InZr6Sb2 in No. 189 | r²SCAN | interband ε2 (3 eV) 14 | interband ε2 (5 eV) 7.2
WBaO4-II | r²SCAN | shear modulus 32.7 GPa | Young's modulus 84.2 GPa | Poisson ratio 0.29 | density 7.18 g/cm³ | hydrostatic bulk modulus 57.0 GPa | universal anisotropy index 1.5; vs measured: WBaO4 (scheelite, I41/a): bulk modulus = 57 GPa (powder x-ray diffraction under pressure); WBaO4 (tetragonal, I41/a): density = 6.4 g/cm³
Pd5Sc6Sb in No. 65 | r²SCAN | mean Bader basin volume (Sc) 11.2 Å³ | mean Bader basin volume (Pd) 25.4 Å³ | mean Bader basin volume (Sb) 30.6 Å³
AuPd5Sb in No. 123 | r²SCAN | absorption of a small sphere in water (400 to 700 nm) 19 μm²/μm³ | absorption of a small sphere in water (700 to 1350 nm) 5.5 μm²/μm³
Ta2Ba3O8 in No. 166 | r²SCAN shifted to the HSE06 gap | refractive index at long wavelengths 1.88 | electronic permittivity 3.53 | refractive index at 589 nm 1.91 | birefringence at long wavelengths 0.020 | birefringence at 589 nm 0.021 | Abbe number 44
RbHIBr in No. 6 | r²SCAN+rVV10 shifted to the HSE06 gap | onset of direct absorption at 1 per μm 5.04 eV | computed onset above band gap 0.20 eV | onset of direct absorption at 10 per μm 5.17 eV | direct absorption at 589 nm 0.00 per μm | efficiency of an ideal solar cell 0.5 μm thick by direct absorption 0.0 %
C4H10ClF2N in P21/c | r²SCAN+rVV10 | electrons per atom (filled shells, C 2p) 2.8 | band centre from the valence band top (filled shells, C 2p) -5.06 eV | electrons per atom (filled shells, H 1s) 0.6 | band centre from the valence band top (filled shells, H 1s) -5.18 eV | electrons per atom (filled shells, N 2p) 3.6 | band centre from the valence band top (filled shells, N 2p) -6.94 eV
NiSiAsP2 in No. 8 | r²SCAN | bulk modulus 114 GPa
NaLaMgPoO6 in P21/m | r²SCAN | electrons per atom (filled shells, La 5d) 1.1 | band centre from the valence band top (filled shells, La 5d) -2.23 eV | electrons per atom (filled shells, La 4f) 0.2 | band centre from the valence band top (filled shells, La 4f) -1.40 eV | electrons per atom (filled shells, Po 6p) 1.3 | band centre from the valence band top (filled shells, Po 6p) -4.54 eV
Y12Ni6In in Im-3 | r²SCAN | field gradient Vzz (In) 0.00 ×10²¹ V/m²
PbVO6P in No. 14 | r²SCAN | field gradient Vzz (Pb) -11.2 ×10²¹ V/m² | field gradient's asymmetry (Pb) 0.60 | field gradient Vzz (V) -7.44 ×10²¹ V/m² | field gradient's asymmetry (V) 0.61 | quadrupole coupling size (V) 9.36 MHz | highest NQR line (V) 1.93 MHz
Rh2CoLi2O6 in No. 12 | r²SCAN+U shifted to the HSE06 gap | refractive index at long wavelengths 2.64 | electronic permittivity 6.95 | refractive index at 589 nm 2.78 | birefringence at long wavelengths 0.807 | birefringence at 589 nm 1.201 | onset of direct absorption at 1 per μm 1.74 eV
La3GeS2 in No. 164 | r²SCAN+rVV10 | mean Bader basin volume (La) 23.2 Å³ | mean Bader basin volume (Ge) 34.6 Å³ | mean Bader basin volume (S) 29.7 Å³
MnFe6Al5 in Cmmm | r²SCAN | energy of formation -0.14 eV/atom
C18H17BrO4 in No. 2 | r²SCAN+rVV10 | energy above hull 244 meV/atom | cohesive energy 4.95 eV/atom | density 1.65 g/cm³
Sc2Pt2In3Ge in Cm | r²SCAN | unscreened plasma energy of free electrons 3.34 eV | least unscreened plasma energy over polarisations 2.92 eV | lowest plasmon 13.19 eV | sunlight absorbed by an opaque piece 45 % | daylight through a 10 nm film 22 % | width of hyperbolic range 0.00 eV
Ca6Ga2N in Fm-3m | r²SCAN | computed band gap 0.00 eV
YCoO3 in Pnma | r²SCAN+U | mean electron mass 1.40 m_e
Ru4Zr5Sc in No. 123 | r²SCAN (remark: metallic, and in good metals electrons carry most of the heat) | bulk over shear modulus 1.96 | longitudinal sound speed 5.22 km/s | transverse sound speed 2.88 km/s | mean sound speed 3.21 km/s | Debye temperature 360 K | minimum lattice thermal conductivity 0.87 W/(m K)
Rh7Cr in No. 225 | r²SCAN | absorption of a small sphere in water (400 to 700 nm) 8.0 μm²/μm³ | absorption of a small sphere in water (700 to 1350 nm) 1.7 μm²/μm³
ZrPbO3 in No. 99 | r²SCAN | mean electron mass 0.35 m_e
AlIn2MgBa in No. 119 | r²SCAN | width of hyperbolic range 0.00 eV | mean interband ε2 from 800 to 2500 nm 25
CaSbF5 in No. 15 | HSE | computed band gap 5.83 eV
SnAu2Mg7 in No. 139 | r²SCAN | shear modulus 29.2 GPa | Young's modulus 74.7 GPa | Poisson ratio 0.28 | density 5.22 g/cm³ | hydrostatic bulk modulus 56.5 GPa | universal anisotropy index 0.21